First-principles data

Task: estimate the PBE+U result for Li2CoFeF7 (Imma).
Answer: volume 12 Å³ per atom

Q: What does AM05 give for NbWCo6 (P-6m2) (+1.2% biaxial strain in the (0001) plane)?
A: The density of states within about 0.2 eV of the Fermi level is 0.944 states/eV per atom.

Q: What does PBEsol give for fcc cobalt metal?
A: The bulk modulus is 248 GPa.
Experimentally, it has a bulk modulus of 187 GPa (fcc).

Q: What does PBEsol give for cubic AuIn$_2$ (Fm$\bar{3}$m, no. 225) ((001) in-plane biaxial strain of -0.5%)?
A: The volume is 23 Å³ per atom.
Experiment gives unstrained AuIn2 (Fm-3m) a volume of 22.91 Å³/atom (diffraction).

Q: What does PBEsol give for hexagonal Y$_2$InGaO$_6$ (P$\bar{6}$m2, no. 187) (under an applied pressure of 4 GPa)?
A: The change in volume is -2.296 %.

Q: What does PBEsol give for trigonal Sn$_3$SeTe$_2$ (P$\bar{3}$m1, no. 164) (same cell size and shape as Pb$_3$SeTe$_2$)?
A: The calculated band gap is 0.0 eV.

Q: What does PBEsol give for IrCo2Ni (P4/mmm) (at 12 GPa)?
A: The density of states within about 0.2 eV of the Fermi level is 1.448 states/eV per atom, the mean Fermi velocity is 2.687 10⁵ m/s, the spin polarisation near the Fermi level is -33.36 % and the largest spin moment on one atom is 1.536 μB.

Q: What does r²SCAN give for trigonal In$_6$PAs$_5$ (P3m1, no. 156) ((0001) in-plane biaxial strain of -2.4%)?
A: The volume is 27 Å³ per atom.